DFT results

[GGA-PBEsol] trigonal InScYN₃ [No. 156], (101̄0) biaxial strain, ε = -1.6%: calculated band gap = 1.1 eV
[r²SCAN] trigonal MoHfN₂ [No. 164]: volume = 11 Å³ per atom
[r²SCAN] orthorhombic niobium pentoxide [No. 59], (010) biaxial strain, ε = +2.25%: longest distance from O to its first shell of neighbours = 2.167 Å, strain normal to the (010) plane = -1.771 %
[PET-OMat-S (machine-learned potential)] cubic AlCo₄SiO₈ [No. 216], -1.2% strain applied along the [111] axis: energy relative to the unstrained cell = 0.960 meV/atom, uniaxial stress, positive in tension = -2.695 GPa
[GGA-PBEsol] orthorhombic Ni₃Cs₂P₂I₂ [No. 42], (100) biaxial strain, ε = +1%: mean electron effective mass = 0.78 electron masses
[GFN1-xTB (tight binding)] monoclinic Ge₅C₇ [No. 8]: density of states within about 0.4 eV of the Fermi level = 0.189 states/eV per atom
[GGA-PBEsol] rhombohedral AlGaPSb [No. 160], +3% equibiaxial strain in (101̄0), other strain components zero: mean distance to the nearest neighbour = 2.477 Å, shortest distance from P to its first shell of neighbours = 2.415 Å, longest distance from P to its first shell of neighbours = 2.514 Å
[GFN1-xTB (tight binding)] fluorite-type cobalt disilicide (remark: without LO-TO splitting): highest zone-center phonon frequency = 337 cm⁻¹
[PET-OMat-S (machine-learned potential)] tetragonal scandium aluminate [No. 140], at 16 GPa: volume = 9 Å³ per atom [experiment: ScAlO3 (Pnma) at ambient pressure: volume = 9.30 Å³/atom (283 K, diffraction)]
[GGA-PBEsol] monoclinic B₁₂GeC₂ [No. 8], +1.2% strain applied along the [001] axis: energy relative to the unstrained cell = 1.564 meV/atom, uniaxial stress, positive in tension = 5.561 GPa
[GGA-PBEsol] TiZrS₂Se₂, 2D sheet, uniaxial strain εxx = +0.5%, x ∥ shortest lattice vector (remark: doubtful): density of states within about 0.2 eV of the Fermi level = 0.124 states/eV per atom
[PW91] cubic InMn₃C [No. 221], ferromagnetically ordered: density of states within about 0.4 eV of the Fermi level = 0.913 states/eV per atom, spin polarisation near the Fermi level = -36.36 %, largest spin moment on one atom = 1.957 μB
[PBE+U] rhombohedral FeMnOS [No. 160]: net magnetic moment = 2.2 μB per atom
[vdW-DF-cx] rhombohedral AlInB₂N₄ [No. 160]: calculated band gap = 0.8 eV
[GGA-PBE] monoclinic SnNbSe₂Te₂ [No. 10] (remark: doubtful: it includes the strain energy of another functional's geometry): formation energy = -0.4 eV per atom
[GFN1-xTB (tight binding)] CuPt-ordered GaAlAs2 [R3m]: shear modulus (Hill average) = 28.98 GPa, Young's modulus (Hill average) = 75.11 GPa, Poisson's ratio (Hill average) = 0.296, Vickers hardness (empirical estimate) = 4.376 GPa, longitudinal speed of sound in a polycrystal = 4.722 km/s, transverse speed of sound in a polycrystal = 2.542 km/s